DFT results

Within PET-OMat-S (machine-learned potential), In4AlN4Sb [R3m, no. 160] (remark: without LO-TO splitting) is found to have an ω_max(Γ) of 711 cm-1.

CaYCuZn [F-43m, no. 216] was studied in r²SCAN, where its electronic density of states near the Fermi level (within about 0.2 eV) equals 0.624 states/eV per atom, its Fermi-surface average of vF equals 4.987 10⁵ m/s, its free-carrier plasma energy averaged over all directions equals 4.765 eV and its mean ρ0 × λ over crystal directions equals 12.89 10⁻¹⁶ Ω m².

Within N12, BaVN3 [Cmcm, no. 63] (at 8 GPa) is found to have a computed E_gap of 0.0 eV.

Within r2SCAN+D3(BJ), montroydite (HgO) is found to have a cell volume per atom of 16 Å^3/atom. Measurements on it find a volume of 16.07 Å³/atom (diffraction).

Within GGA-PBEsol, K4SeSO6 [P3m1, no. 156] is found to have a wavenumber of the lowest-lying optical phonon at the Brillouin zone centre (negative if imaginary) of -72.38 cm-1, a one-third of the trace of the high-frequency dielectric tensor of 2.594, a n∞ (orientational average) of 1.611 and a refractive index difference ne − no of -0.046.

YPSe4 [P-1, no. 2] (at 1.5 GPa) was studied in MACE-MPA-0+D3(BJ) (machine-learned potential) (remark: without LO-TO splitting), where its ω_max(Γ) equals 431 cm-1.

Within GGA-PBEsol, AlNbO4 [Pnc2, no. 30] (+2.4% [100] uniaxial strain, lateral dimensions fixed) is found to have a wavenumber of the lowest-lying optical phonon at the Brillouin zone centre (negative if imaginary) of 143.8 cm-1.

Within GGA-PBEsol, tetragonal GeP is found to have a computed E_gap of 0.0 eV. Experimentally, GeP (C2/m) has a band gap of 0.9 eV.

Within HSE, AcZn2VN4 [I-42m] (+1% uniaxial strain along [001]) is found to have a computed E_gap of 2.4 eV.

Within r²SCAN, AuCuZnAl [F-43m, no. 216] is found to have an electronic density of states near the Fermi level (within about 0.2 eV) of 0.175 states/eV per atom and a Fermi-surface average of vF of 14.78 10⁵ m/s.

Within r2SCANh, Cs2PbBr6 [Fm-3m, no. 225] (lattice parameters set to Cs2TiBr6 values) is found to have a computed minimum direct energy gap of 1.101 eV.

AgMg2Ga [R3m, no. 160] was studied in RPA@r2SCAN, where its formation energy per atom equals -0.1 eV atom⁻¹.